First-principles data

crystal	space group	case	measured	method	remark	result
Sc4SbTe4	No. 12	[001] axis strained by -3%, remaining dimensions unchanged	-	DFT-PBEsol	-	density of states within about 0.2 eV of the Fermi level 0.310 states/eV per atom; energy relative to the unstrained cell 6.340 meV/atom; uniaxial stress, positive in tension -2.647 GPa
rutile germanium oxide	-	-	volume = 9.22 Å³/atom (diffraction)	SevenNet-l3i5 (machine-learned potential)	-	volume 10 Å³/atom
Ag4NiZn3	No. 123	-	-	DFT-r2SCAN	-	density 9.490 g/cm³; mean distance to the nearest neighbour 2.676 Å; lattice constant a 3.121 Å; lattice constant c 12.33 Å; mean distance from the Ag site to its 14 nearest neighbours 2.871 Å
aluminum monoxycarbide	No. 115	-	-	RPA@r2SCAN	-	energy of formation -1.5 eV/atom
KTlS3	No. 36	+1.12% [001]/[010] shear strain	-	evGW@r2SCAN	-	computed band gap 2.4 eV
tantalum trialuminide	No. 123	-	-	r2SCAN+SOC	doubtful	density of states within about 0.2 eV of the Fermi level 0.368 states/eV per atom
cadmium cyanamide	No. 166	(0001) biaxial strain, ε = -0.5%	-	DFT (LDA)	-	computed smallest direct gap 2.339 eV
TiRhPdCu	No. 47	-	-	DFT-r2SCAN	-	density of states within about 0.2 eV of the Fermi level 0.231 states/eV per atom; mean Fermi velocity 3.620 10⁵ m/s; Drude plasma energy (mean over directions) 2.729 eV; resistivity times mean free path, ρλ (mean over directions) 34.02 10⁻¹⁶ Ω m²
HfNi3Zn4	No. 139	-	-	DFT-HSE06	-	bulk modulus 125 GPa
In2ScGaN4	No. 160	-	-	PET-OMAD-S+D3(BJ) (machine-learned potential)	-	volume 11 Å³/atom
TiSi2C3	No. 156	-	-	DFT-HSE06	without LO-TO splitting	top optical phonon 849 cm-1
HgSbAs	P3m1	-	-	DFT-HSE06	-	elastic Debye temperature 118.9 K